First-principles data

r2SCAN meta-GGA gives Na2Mg6C7O21 (space group P-3c1) a shear modulus of 61 GPa and a Young's modulus of 154 GPa. HSE06 hybrid DFT gives Mg2Si2B3F21 (space group P3) a calculated bandgap energy of 9.24 eV. HSE06 hybrid DFT gives RhPdCa2F8 (space group C2/m) a volume per atom of 14.8 Å3/atom. r2SCAN meta-GGA predicts that Pd12TiY3 (111) (space group Im-3m) has a surface energy σ of 1.57 J/m². r2SCAN meta-GGA predicts that LiBa3RuNb4O15 (space group Cm) has a net magnetic moment μ of 0.00 Bohr magnetons per atom. r2SCAN meta-GGA gives MgSiO3 (space group Pnma) an optical dielectric constant calculated with r2SCAN of 3.10. Experimentally, MgSiO3 (Pbca) has an electronic permittivity of 2.66 (along c, 60 K, polarised infrared reflectance). r2SCAN+rVV10 predicts that Zn2Sn2As3P (space group Cc) has a calculated minimum vertical gap between the valence and conduction bands of 0.45 eV. r2SCAN meta-GGA predicts that Sc7Si3 (space group R-3) has a ΔEf of -0.61 eV/atom. r2SCAN meta-GGA gives ZrY2O5 (space group Pnma) a density of 6.15 g/cm3, an energy above the lowest-energy combination of other phases of 30 meV per atom and a cohesive energy (E_coh) of 7.34 eV/atom. r2SCAN+rVV10 gives AuInMoS4 (space group P2) a calculated bandgap energy of 1.62 eV. diffusion Monte Carlo on cohesion (with LDA's fixed nodes, against r2SCAN) gives ScMgCF (space group P63mc) a DMC correction to E_coh of -0.15 eV/atom. r2SCAN+U+rVV10 predicts that Al2Ni2O5 (space group Pmma) has a calculated minimum vertical gap between the valence and conduction bands of 3.55 eV. r2SCAN meta-GGA predicts that CsCl-type RuSi has a volume per atom of 12.4 Å3/atom. r2SCAN+U+rVV10 gives CoSbF6 (space group P3) a density of 4.59 g/cm3 and an energy above the lowest-energy combination of other phases of 42 meV per atom. r2SCAN+U predicts that Ti5O8 (space group P1) (remark: not an altermagnet) has a current spin polarization P (maximized over direction) of 0.00 %, a max. AM spin splitting of 0.00 eV and an avg. altermagnetic splitting ΔE_avg of 0.000 eV. r2SCAN meta-GGA gives Rh2BeSi (space group Fm-3m) an occupied Rh d-band center of -4.09 eV. r2SCAN+rVV10 gives wurtzite ZnO (space group P6_3mc) a ΔEf of -1.67 eV/atom. In experiments on it, the formation enthalpy is -348 kJ/mol (hexagonal, 293 K). HSE06 hybrid DFT predicts that TcTaO4 (space group I4_1md) has a calculated minimum vertical gap between the valence and conduction bands of 2.14 eV. r2SCAN with the coupling to phonons gives Pd5Ge (space group C2/m) an electronic heat capacity coefficient γel (r2SCAN functional) of 8.92 mJ/(mol K²). r2SCAN meta-GGA predicts that CuMnSb (space group F-43m) has a net magnetic moment μ of 0.00 Bohr magnetons per atom. r2SCAN meta-GGA gives AgPtAuO2 (space group P-3m1) a density of 11.67 g/cm3, an energy above the lowest-energy combination of other phases of 158 meV per atom, a cohesive energy (E_coh) of 3.78 eV/atom and a D(EF) of 0.13 per eV per atom. r2SCAN meta-GGA gives ordered ScSe0.5S0.5 (01-12) (space group R3m) a surface energy σ of 0.93 J/m². r2SCAN meta-GGA gives Fe2Zn3GeS8 (120) (space group Pc) (remark: perhaps lowered by a distortion) a surface energy σ of 0.57 J/m². r2SCAN meta-GGA predicts that YIn4N5 (space group R3m) has a net magnetic moment μ of 0.00 Bohr magnetons per atom.